Computed values

Ag, biaxially strained by +1.5% in the (001) plane by WC → ab-plane ρ × λ 8.332 10⁻¹⁶ Ω m², ρλ product along [001] 8.446 10⁻¹⁶ Ω m²
B2 RuAl (Pm-3m), biaxially strained by -3% in the (001) plane by WC → ab-plane ρ × λ 5.307 10⁻¹⁶ Ω m², ρλ product along [001] 5.669 10⁻¹⁶ Ω m²
AlB2-type YB2, at p = 6 GPa by BLYP → ab-plane ρ × λ 10.86 10⁻¹⁶ Ω m², ρλ product along [001] 14.68 10⁻¹⁶ Ω m²
hexagonal AlCu (P-6m2) by LDA → ab-plane ρ × λ 12.54 10⁻¹⁶ Ω m², ρλ product along [001] 12.22 10⁻¹⁶ Ω m²
Ru2GeSi (P4/mmm) by GGA-PBE → ab-plane ρ × λ 14.06 10⁻¹⁶ Ω m², ρλ product along [001] 18.11 10⁻¹⁶ Ω m²
TiN, uniaxial strain ∥ [111]: +2.4% by GGA-PBEsol → ab-plane ρ × λ 5.848 10⁻¹⁶ Ω m², ρλ product along [001] 6.322 10⁻¹⁶ Ω m², energy difference ΔE with respect to the unstrained lattice 6.863 meV atom⁻¹, uniaxial stress (tension positive) 9.998 GPa
D022 NbGa3 by GGA-PBEsol → ab-plane ρ × λ 53.59 10⁻¹⁶ Ω m², ρλ product along [001] 35.07 10⁻¹⁶ Ω m²
alpha-Ti (P63/mmc), +3% biaxial strain in the (0001) plane by GGA-PBEsol → ab-plane ρ × λ 11.73 10⁻¹⁶ Ω m², ρλ product along [001] 11.40 10⁻¹⁶ Ω m², energy difference ΔE with respect to the unstrained lattice 18.17 meV atom⁻¹, average in-plane stress (tensile positive) 5.627 GPa
tetragonal SnSb (I4mm) by GGA-PBEsol → ab-plane ρ × λ 9.557 10⁻¹⁶ Ω m², ρλ product along [001] 57.44 10⁻¹⁶ Ω m²
beta1-NiZn (P4/mmm) by r²SCAN → ab-plane ρ × λ 13.81 10⁻¹⁶ Ω m², ρλ product along [001] 6.343 10⁻¹⁶ Ω m²
AlB2-type NbB2 (P6/mmm), +0.5% uniaxial strain along [0001] by GGA-PBEsol → ab-plane ρ × λ 6.001 10⁻¹⁶ Ω m², ρλ product along [001] 6.079 10⁻¹⁶ Ω m², energy difference ΔE with respect to the unstrained lattice 0.237 meV atom⁻¹, uniaxial stress (tension positive) 1.901 GPa
Al, uniaxial strain ∥ [001]: -2% by vdW-DF → ab-plane ρ × λ 5.067 10⁻¹⁶ Ω m², ρλ product along [001] 5.267 10⁻¹⁶ Ω m², uniaxial stress (tension positive) -1.495 GPa
Cu, biaxially strained by -0.8% in the (001) plane by vdW-DF-cx → ab-plane ρ × λ 6.527 10⁻¹⁶ Ω m², ρλ product along [001] 6.477 10⁻¹⁶ Ω m², energy difference ΔE with respect to the unstrained lattice 0.382 meV atom⁻¹, average in-plane stress (tensile positive) -0.859 GPa
trigonal HfNbC2 (P-3m1), fixed TaNbC2 cell by GGA-PBEsol → ab-plane ρ × λ 11.04 10⁻¹⁶ Ω m², ρλ product along [001] 15.86 10⁻¹⁶ Ω m²
rhombohedral Hf2CP (R-3m) by GGA-PBEsol → ab-plane ρ × λ 10.10 10⁻¹⁶ Ω m², ρλ product along [001] 27.97 10⁻¹⁶ Ω m²
hexagonal ordered W0.5Mo0.5N (P-6m2), fixed TiMoN2 cell by GGA-PBEsol → ab-plane ρ × λ 6.177 10⁻¹⁶ Ω m², ρλ product along [001] 4.500 10⁻¹⁶ Ω m²
hexagonal ZnCu (P63/mmc) by GGA-PBEsol → ab-plane ρ × λ 6.867 10⁻¹⁶ Ω m², ρλ product along [001] 7.569 10⁻¹⁶ Ω m², polycrystalline Poisson's ratio ν (Hill average) 0.338, longitudinal wave velocity of the polycrystalline aggregate 4.792 km/s, S-wave velocity of the polycrystalline material 2.373 km/s, Debye temperature (elastic) 343.0 K [experiment: ZnCu (Pm-3m): Poisson's ratio 0.356 (298 K, adiabatic, Hill average of single-crystal elastic constants, ultrasonic); ZnCu (Pm-3m): Debye temperature 291 K (calorimetric, specific heat below 4.2 K)]
PdIn (Pm-3m) by rVV10 → ab-plane ρ × λ 9.202 10⁻¹⁶ Ω m², ρλ product along [001] 9.201 10⁻¹⁶ Ω m²
TaSiC2 (P3m1) by GGA-PBE → ab-plane ρ × λ 14.79 10⁻¹⁶ Ω m², ρλ product along [001] 12.70 10⁻¹⁶ Ω m²
CaF2-type CoSi2, uniaxial strain ∥ [001]: -1% by r²SCAN → ab-plane ρ × λ 9.233 10⁻¹⁶ Ω m², ρλ product along [001] 9.478 10⁻¹⁶ Ω m², energy difference ΔE with respect to the unstrained lattice 0.573 meV atom⁻¹, uniaxial stress (tension positive) -1.464 GPa
TiGa3 (P4/mmm), on the lattice of TiAl3 by r²SCAN → ab-plane ρ × λ 9.744 10⁻¹⁶ Ω m², ρλ product along [001] 10.10 10⁻¹⁶ Ω m²
body-centered cubic Rb, biaxially strained by +1.6% in the (111) plane by vdW-DF-cx → ab-plane ρ × λ 22.16 10⁻¹⁶ Ω m², ρλ product along [001] 22.24 10⁻¹⁶ Ω m², energy difference ΔE with respect to the unstrained lattice 1.065 meV atom⁻¹, average in-plane stress (tensile positive) 0.180 GPa
L12 ScAl3 (Pm-3m), +2.4% biaxial strain in the (111) plane, other dimensions held by r²SCAN → ab-plane ρ × λ 13.44 10⁻¹⁶ Ω m², ρλ product along [001] 13.61 10⁻¹⁶ Ω m², energy difference ΔE with respect to the unstrained lattice 13.58 meV atom⁻¹, average in-plane stress (tensile positive) 5.043 GPa
B2 YZn (Pm-3m), +3% uniaxial strain along [001], other dimensions held by r²SCAN → ab-plane ρ × λ 12.44 10⁻¹⁶ Ω m², ρλ product along [001] 11.52 10⁻¹⁶ Ω m², energy difference ΔE with respect to the unstrained lattice 5.754 meV atom⁻¹, uniaxial stress (tension positive) 2.704 GPa
beta-Sn (I41/amd), biaxially strained by -2.4% in the (001) plane by GGA-PBEsol → ab-plane ρ × λ 8.062 10⁻¹⁶ Ω m², ρλ product along [001] 9.467 10⁻¹⁶ Ω m², energy difference ΔE with respect to the unstrained lattice 13.57 meV atom⁻¹, average in-plane stress (tensile positive) -3.535 GPa
rhombohedral Y2C (R-3m), biaxially strained by -3% in the (0001) plane by r²SCAN → ab-plane ρ × λ 14.83 10⁻¹⁶ Ω m², ρλ product along [001] 36.88 10⁻¹⁶ Ω m², energy difference ΔE with respect to the unstrained lattice 25.63 meV atom⁻¹, average in-plane stress (tensile positive) -6.278 GPa
tetragonal Pt2Si, at p = 8 GPa by r²SCAN → ab-plane ρ × λ 17.07 10⁻¹⁶ Ω m², ρλ product along [001] 6.097 10⁻¹⁶ Ω m²
tetragonal CsN2 (I4/mmm), fixed CsO2 cell by r²SCAN → ab-plane ρ × λ 21.84 10⁻¹⁶ Ω m², ρλ product along [001] 12.20 10⁻¹⁶ Ω m²
alpha-Hf by r²SCAN → ab-plane ρ × λ 15.21 10⁻¹⁶ Ω m², ρλ product along [001] 12.31 10⁻¹⁶ Ω m²
rhombohedral TaNbMoC2 (R3m) by GGA-PBEsol → ab-plane ρ × λ 9.617 10⁻¹⁶ Ω m², ρλ product along [001] 7.375 10⁻¹⁶ Ω m², polycrystalline Poisson's ratio ν (Hill average) 0.278, longitudinal wave velocity of the polycrystalline aggregate 6.757 km/s, S-wave velocity of the polycrystalline material 3.744 km/s, Debye temperature (elastic) 540.1 K
Cu3Au-type PtCu3, uniaxial strain ∥ [001]: +1.2% by r²SCAN → ab-plane ρ × λ 8.695 10⁻¹⁶ Ω m², ρλ product along [001] 9.073 10⁻¹⁶ Ω m², energy difference ΔE with respect to the unstrained lattice 0.535 meV atom⁻¹, uniaxial stress (tension positive) 1.215 GPa
W2Nb (P-3m1), on the lattice of W2Mo by GGA-PBEsol → ab-plane ρ × λ 7.444 10⁻¹⁶ Ω m², ρλ product along [001] 7.575 10⁻¹⁶ Ω m²